compound  symmetry  case  method  remark  result  lab value
monoclinic molybdenum rhenium telluride MoReTe4  Cm  uniaxially strained by -1% along [010]  PBE+D3(BJ)  -  average DOS within approximately ±0.2 eV of the Fermi level 0.414 states/eV per atom; E_strained − E_unstrained 0.734 meV/atom; longitudinal stress in uniaxial tension (+) or compression (−) -1.085 GPa  -
hexagonal potassium mercury antimonide KHgSb  P6_3/mmc  uniaxially strained by -1.5% along [1-100]  DFT (PBEsol)  -  cell volume per atom 33.6 Å³/atom  -
rutile-type ZrO2  P42/mnm  -  DFT (PBE)  -  cell volume per atom 13.1 Å³/atom  ZrO2 (P21/c): volume 11.72 Å³/atom (diffraction)
aluminium antimonide  -  -  PBE0@PBE  -  calculated lowest direct bandgap 3.073 eV  smallest direct gap 2.3 eV
half-Heusler NiMnSb  F-43m  under an applied pressure of 10 GPa  DFT (PBE)  -  cell volume per atom 16.2 Å³/atom  NiMnSb (F-43m) at ambient pressure: volume 17.29 Å³/atom (diffraction)
wurtzite aluminium arsenide  -  -  DFT (PBEsol)  -  lowest zone-center optical phonon frequency (negative if imaginary) 66.76 cm-1  -
Cs2AgAlCl6  Fm-3m  -  optB88-vdW  -  cell volume per atom 26.9 Å³/atom  -
hexagonal MnNiAl intermetallic  P6_3/mmc  +2% [1-100] uniaxial strain, lateral dimensions fixed  DFT-LDA  -  calculated bandgap 0.00 eV  -
trigonal copper mercury oxide CuHgO2  P3m1  -  r2SCAN+D3(BJ)  -  average DOS within approximately ±0.2 eV of the Fermi level 0.775 states/eV per atom; mean carrier speed at the Fermi energy 1.945 10⁵ m/s  -
tetragonal barium bismuth antimonide Ba4BiSb  I4mm  (001) in-plane biaxial strain of -1%  DFT (r2SCAN)  -  lattice parameter a 5.226 Å; c lattice constant 19.23 Å; volumetric mass density 5.564 g/cm3; mean distance to the closest neighbouring atom 3.599 Å; smallest first-neighbour distance of antimony 3.567 Å; distance from antimony to the furthest atom in its first coordination sphere 3.797 Å  -
rhombohedral scandium indium oxide ScInO3  R3c  (0001) in-plane biaxial strain of -4.5%  PBE0  -  calculated bandgap 5.16 eV  -
hexagonal Sc4GeAlC2  P-6m2  uniaxially strained by +3% along [0001]  DFT (PBE)  -  lattice parameter a 3.290 Å; c lattice constant 14.99 Å; volumetric mass density 3.586 g/cm3; mean distance to the closest neighbouring atom 2.490 Å; smallest first-neighbour distance of scandium 2.274 Å; distance from scandium to the furthest atom in its first coordination sphere 2.276 Å  -
MoRe2O9  P4/mmm  -1% biaxial strain in the (100) plane  MACE-MPA-0 (machine-learned potential)  -  E_strained − E_unstrained 5.151 meV/atom; average of the two in-plane principal stresses (tension taken as positive) -6.142 GPa  -
tetragonal SbTe4  P4/mcc  -  PET-OMAD-S (machine-learned potential)  -  cell volume per atom 30.9 Å³/atom  -
orthorhombic platinum palladium nickel silicide PtPd3Ni2Si3  Amm2  -  DFT-LDA  -  cell volume per atom 12.7 Å³/atom  -
tetragonal GeSb2Se4  I-4m2  -  rev-vdW-DF2  -  cell volume per atom 26.3 Å³/atom  -
monoclinic Eu3CoSi2Ge  C2/m  -  PBE+U  -  maximum local spin moment 6.750 μ_B  -
hexagonal Pd6GeSi2  P-62m  -  DFT (PBE)  -  volumetric mass density 9.561 g/cm3; mean distance to the closest neighbouring atom 2.498 Å; lattice parameter a 6.612 Å; c lattice constant 3.520 Å; average first-shell bond length around the Pd site 2.751 Å  -
monoclinic magnesium zinc oxide MgZn2O3  Cm  Cm ordering, 50% unlike pairs  DFT-LDA  -  E − E(Cm order, 44% unlike pairs) -0.555 meV/atom  -
Sr3Ru2S7  C2/m  -  DFT (r2SCAN)  -  average DOS within approximately ±0.4 eV of the Fermi level 0.483 states/eV per atom  -
tetragonal Fe2PtPd intermetallic  P4/mmm  -  DFT (PBEsol)  -  lowest zone-center optical phonon frequency (negative if imaginary) 113.0 cm-1  -
rhombohedral AlPN2  R3m  -  TPSS  -  reciprocal of the direction-averaged inverse hole effective mass 0.422 mₑ  -
rhombohedral ordered InSe0.5S0.5  R3m  (0001) in-plane biaxial strain of -0.75%  optB88-vdW  without LO-TO splitting  ω_max(Γ) 262 cm-1  -
hexagonal rhodium monotelluride  P6_3mc  -  DFT (r2SCAN)  -  calculated bandgap 0.00 eV  -
GaAl4PAs4  R3m  -1% biaxial strain in the (0001) plane  DFT (r2SCAN)  -  static relative permittivity 10.5  -
tetragonal SnGe2Te3  I4/mmm  -  HSE06@PBE  doubtful: the step to a band edge, which was taken from another method's bands, may not hold here  calculated lowest direct bandgap 0.478 eV  -
IrCoAl2  P4/mmm  +2% uniaxial strain along [110], other dimensions held  DFT (PBEsol)  -  average DOS within approximately ±0.2 eV of the Fermi level 0.308 states/eV per atom; mean carrier speed at the Fermi energy 4.059 10⁵ m/s; spin polarization around the Fermi energy 16.09 %; maximum local spin moment 0.282 μ_B; E_strained − E_unstrained 5.734 meV/atom; longitudinal stress in uniaxial tension (+) or compression (−) 7.453 GPa  -
cubic perovskite barium titanium oxide  -  initialized in Pm-3m symmetry  r2SCAN+rVV10  -  calculated lowest direct bandgap 2.309 eV  band gap 3.41 eV (thermal gap from high-temperature equilibrium conductivity (above 600 C), conductivity minimum vs PO2)
tetragonal europium lead titanium oxide EuPbTi2O6  I-42m  same cell size and shape as BaEuTi2O6  hybrid DFT (HSE06)  -  total magnetic moment per atom 0.70 μB/atom  -
trigonal Ti3MoS7Se  P3m1  uniaxially strained by +3.6% along [11-20]  DFT (r2SCAN)  doubtful  average DOS within approximately ±0.4 eV of the Fermi level 0.230 states/eV per atom  -
orthorhombic niobia  Pbam  uniaxially strained by +1% along [010]  CHGNet 0.3.0 (machine-learned potential)  doubtful: it relaxed to a cell whose proportions differ from the given one's by over 8%  cell volume per atom 18.5 Å³/atom  unstrained Nb2O5 (C2/c): volume 11.91 Å³/atom (diffraction)
rhombohedral manganese(II) selenide  R-3m  (0001) in-plane biaxial strain of -2%  WC  -  total magnetic moment per atom 0.00 μB/atom  -